Calculated properties

Calculations on trigonal TaTi₃Se₈ (P3̄m1) with PBE+D3(BJ) yield a volume of 20.6 Å³ per atom.
Calculations on trigonal InGa₄ScN₆ (P3m1) with GGA-PBEsol yield a volume of 12.5 Å³ per atom.
Calculations on trigonal Ga₃PAs₂ (P3m1) (P3m1 ordering, 17% unlike pairs) with PET-OMAD-S (machine-learned potential) yield a volume of 21.8 Å³ per atom.
With GGA-PBEsol, we obtain for trigonal RbAu₃O₂ (P3̄m1) a volume of 23.6 Å³ per atom.
Calculations on hexagonal TaNb₅N₆ (P6̄2m) (+0.8% isotropic strain within the (0001) plane) with revPBE yield a volume of 11.0 Å³ per atom.
Calculations on vacancy-ordered double perovskite Cs₂TeCl₆ (Fm3̄m) with GGA-PBEsol yield a volume of 31.5 Å³ per atom. In the lab, it shows a volume of 31.65 Å³/atom (diffraction).
With GGA-PBEsol, we obtain for B2 TiRu (+0.8% isotropic strain within the (110) plane) a volume of 14.3 Å³ per atom. As measured, unstrained TiRu (Pm-3m) has a volume of 14.42 Å³/atom (diffraction).
With SevenNet-l3i5 (machine-learned potential), we obtain for cubic Mg₃CTe (Pm3̄m) (-1.2% isotropic strain within the (001) plane) a volume of 17.9 Å³ per atom.
Calculations on orthorhombic NiGe (Pnma) with MACE-MPA-0 (machine-learned potential) yield a volume of 13.7 Å³ per atom. Experimentally, NiGe (Pnma) has a volume of 13.40 Å³/atom (diffraction).
With r²SCAN, we obtain for Y2OTe2 (P-6m2) (+1% uniaxial strain along [0001]) a volume of 28.0 Å³ per atom.
With GGA-PBE, we obtain for trigonal La₂YAl₃O₉ (P3̄m1) (uniaxial strain ∥ [112̄0]: +1.6%) a volume of 10.9 Å³ per atom.
With Stillinger-Weber (force field), we obtain for trigonal ordered Hg₀.₅Cd₀.₅Se (P3m1) a volume of 27.9 Å³ per atom.
With revPBE, we obtain for tetragonal PbSc₂Te₄ (I4̄m2) (pressurized to 3 GPa) a volume of 31.3 Å³ per atom.
Calculations on rhombohedral Ti₂CN (R3̄m) with GGA-PBE yield a volume of 9.9 Å³ per atom.
With GGA-PBEsol, we obtain for CuGaW2O8 (C2/c) (-1% biaxial strain in the (100) plane) a volume of 10.6 Å³ per atom.
With GGA-PBEsol, we obtain for bcc Nb (pressurized to 12 GPa) a volume of 16.5 Å³ per atom. Measurements on Nb (Im-3m) at ambient pressure find a volume of 18.07 Å³/atom (diffraction).
Calculations on rhombohedral NaAgFBr (R3m) with GGA-PBEsol yield a volume of 18.9 Å³ per atom.
With Stillinger-Weber (force field), we obtain for Cd5HgS5Se (P3m1) a volume of 25.3 Å³ per atom.
With GGA-PBE, we obtain for orthorhombic Nd₂Co₂Pt₆As (Amm2) a volume of 18.2 Å³ per atom.
Calculations on ZrMoIr2Si2 (Pmc21) with GGA-PBE yield a volume of 15.3 Å³ per atom.
With PET-OMat-S (machine-learned potential), we obtain for cubic CsGeBr₃ (Pm3̄m) a volume of 35.5 Å³ per atom.
With EAM (force field), we obtain for orthorhombic FePtNi₆ (Pmm2) (-1.5% isotropic strain within the (001) plane) a volume of 10.9 Å³ per atom.
Calculations on cubic perovskite BaTiO₃ (+1.2% isotropic strain within the (001) plane) with rigid-ion Morse (force field) yield a volume of 13.0 Å³ per atom. In the lab, unstrained BaTiO3 (Pm-3m) shows a volume of 12.86 Å³/atom (diffraction).
With GGA-PBEsol, we obtain for cubic PbTiO₃ (Pm3̄m) (relaxed from Pmmm) a volume of 12.1 Å³ per atom. As measured, PbTiO3 (P4mm) has a volume of 12.62 Å³/atom (298 K, diffraction).